mBEEF run on FeRuN4 (P2/m), 1 + 1 superlattice finished: density of states within about 0.4 eV of the Fermi level = 0.473 states/eV per atom
PBEsol run on hexagonal VSn (P6/mmm) finished: density of states within about 0.4 eV of the Fermi level = 0.773 states/eV per atom
PBEsol run on monoclinic Ni4In3Sn3 (P2/m), 1:1 superlattice finished: density of states within about 0.4 eV of the Fermi level = 0.410 states/eV per atom, shear modulus (Hill average) = 39.30 GPa, Young's modulus (Hill average) = 104.6 GPa, Poisson's ratio (Hill average) = 0.331, longitudinal speed of sound in a polycrystal = 4.202 km/s, transverse speed of sound in a polycrystal = 2.115 km/s
revTPSS run on orthorhombic RuBC (Pmm2), 1:1 superlattice finished: density of states within about 0.4 eV of the Fermi level = 0.667 states/eV per atom
PBEsol run on W2IrRh (Pmma), 2 + 2 superlattice finished: density of states within about 0.4 eV of the Fermi level = 0.652 states/eV per atom
PBEsol run on monoclinic HfZrCuAgSn4 (Pm), 2:2 superlattice finished: density of states within about 0.4 eV of the Fermi level = 0.422 states/eV per atom
MS-PBEl run on hexagonal TaMoC2 (P-6m2), 4:4 superlattice finished: density of states within about 0.4 eV of the Fermi level = 0.483 states/eV per atom
PBEsol+SOC run on hexagonal InSnCu2 (P-6m2), 1:1 superlattice finished: density of states within about 0.4 eV of the Fermi level = 0.348 states/eV per atom
HISS run on Ru2CoNi2Al3 (R3m) finished: density of states within about 0.4 eV of the Fermi level = 0.288 states/eV per atom, spin polarisation near the Fermi level = -15.66 %, largest spin moment on one atom = 2.265 μB
LDA run on Pt2Si (I4/mmm) finished: density of states within about 0.4 eV of the Fermi level = 0.276 states/eV per atom
AM05 run on TiPtNiCd (I-4m2) finished: density of states within about 0.4 eV of the Fermi level = 0.758 states/eV per atom
r2SCAN run on CsRbCd2Sb2 (P4mm) finished: density of states within about 0.4 eV of the Fermi level = 0.111 states/eV per atom, shear modulus (Hill average) = 9.95 GPa, Young's modulus (Hill average) = 25.47 GPa, elastic constant C11 = 42.89 GPa, elastic constant C12 = 10.70 GPa, elastic constant C13 = 11.75 GPa
v2-sregTM run on orthorhombic La2Pd2Ga4SiGe (Pmm2), 1:1 superlattice finished: density of states within about 0.4 eV of the Fermi level = 0.276 states/eV per atom
r2SCAN run on ScCo2Ga2 (I4/mmm) finished: density of states within about 0.4 eV of the Fermi level = 0.683 states/eV per atom
PBEsol+SOC run on tetragonal MnNi2Pd2Cu3 (P4mm), 1:1 superlattice finished: density of states within about 0.4 eV of the Fermi level = 0.956 states/eV per atom, largest spin moment on one atom = 3.311 μB, largest orbital moment on one atom, in size = 0.014 μB
r2SCAN run on tetragonal Zr2WSi2 (P4/mbm) finished: density of states within about 0.4 eV of the Fermi level = 0.344 states/eV per atom
r2SCAN+SOC run on monoclinic Ag2Cd2InGa (Pm) finished: density of states within about 0.4 eV of the Fermi level = 0.299 states/eV per atom
AM05 run on monoclinic Ti3Nb3Si2 (P21/m), 2:2 superlattice finished: density of states within about 0.4 eV of the Fermi level = 0.883 states/eV per atom
rev-vdW-DF2 run on trigonal Zr2Sn2S4Se3Te (P3m1), 2:2 superlattice finished: density of states within about 0.4 eV of the Fermi level = 0.244 states/eV per atom
r2SCAN run on hcp gold finished: density of states within about 0.4 eV of the Fermi level = 0.278 states/eV per atom, shear modulus (Hill average) = 23.17 GPa, Young's modulus (Hill average) = 66.13 GPa, elastic constant C11 = 190.3 GPa, elastic constant C12 = 146.8 GPa, elastic constant C13 = 123.3 GPa; vs expt.: Au (Fm-3m): shear modulus = 27.8 GPa (298 K), Young's modulus = 78 GPa (isotropic)
SCAN run on tetragonal RuInSn (P4/mbm), 1:1 superlattice finished: density of states within about 0.4 eV of the Fermi level = 0.514 states/eV per atom
rev-vdW-DF2 run on TaN (P63/mmc) finished: density of states within about 0.4 eV of the Fermi level = 0.174 states/eV per atom
WC run on tetragonal CoNi (P4/nmm) finished: density of states within about 0.4 eV of the Fermi level = 1.204 states/eV per atom, spin polarisation near the Fermi level = -62.53 %, largest spin moment on one atom = 1.683 μB; vs expt.: CoNi (alloy, Fm-3m): ordered moment = 1.8 μB (for Co, neutron diffuse scattering)
mBEEF run on MnCoPtAl (F-43m) finished: density of states within about 0.4 eV of the Fermi level = 0.264 states/eV per atom, spin polarisation near the Fermi level = 51.71 %, largest spin moment on one atom = 3.607 μB
TASK run on MoPdNi2Ge2 (P4mm) (remark: doubtful: the average over energy may be far from the value at the Fermi level itself, and can even change the other way) finished: density of states within about 0.4 eV of the Fermi level = 0.710 states/eV per atom
BEEF-vdW run on tetragonal RhCu4 (I4/m) (remark: doubtful: the average over energy may be far from the value at the Fermi level itself, and can even change the other way) finished: density of states within about 0.4 eV of the Fermi level = 0.624 states/eV per atom
WC run on tetragonal Y3CdN (P4/mmm) finished: density of states within about 0.4 eV of the Fermi level = 0.979 states/eV per atom
SG4 run on tetragonal Ba8PbGeP2 (P4/mmm), 1:1 superlattice finished: density of states within about 0.4 eV of the Fermi level = 0.617 states/eV per atom
r2SCAN-L run on tetragonal Ti2Fe4AlGa (P4/mmm), 1:1 superlattice finished: density of states within about 0.4 eV of the Fermi level = 0.989 states/eV per atom, spin polarisation near the Fermi level = -42.50 %, largest spin moment on one atom = 0.385 μB
PBEsol run on orthorhombic In3Ga3As2Sb4 (C222), 1:1 superlattice finished: density of states within about 0.4 eV of the Fermi level = 0.404 states/eV per atom
PBEsol+D3 run on orthorhombic AgF2 (silver(II) fluoride) (Immm) finished: density of states within about 0.4 eV of the Fermi level = 0.681 states/eV per atom
vdW-DF-cx run on tetragonal NbMoN (P4/nmm) finished: density of states within about 0.4 eV of the Fermi level = 0.320 states/eV per atom